Simulation summary

| Compound | Symmetry | Case | Functional | Volume per atom [A^3/atom] | observed |
|---|---|---|---|---|---|
| La<sub>3</sub>Y<sub>3</sub>P<sub>2</sub>As<sub>4</sub> | #5 | +1.5% uniaxial deformation along [010] | DFT (r2SCAN) | 26.8 | - |
| Y3NiCd2 | P-3m1 | - | MACE-MPA-0 (machine-learned potential) | 24.0 | - |
| Sr<sub>2</sub>CaNi<sub>3</sub>O<sub>6</sub> | #69 | - | PBE+U | 14.1 | - |
| Rb<sub>2</sub>LiCrI<sub>6</sub> | #164 | -2.25% isotropic strain within the (0001) plane | MACE-MPA-0 (machine-learned potential) | 38.6 | - |
| Nb2Ti4Ta3 | P-3m1 | - | DFT-PBEsol | 17.0 | - |
| HfMoWN<sub>3</sub> | #44 | at 7.5 GPa | DFT-PBEsol | 10.7 | - |
| LaZn<sub>3</sub>Al | #107 | -0.8% uniaxial deformation along [110] | WC | 19.0 | - |
| pyrochlore-type scandium disilicate | - | - | MACE-MPA-0 (machine-learned potential) | 9.4 | Sc2Si2O7 (C2/m): volume 11.47 Å³/atom (diffraction) |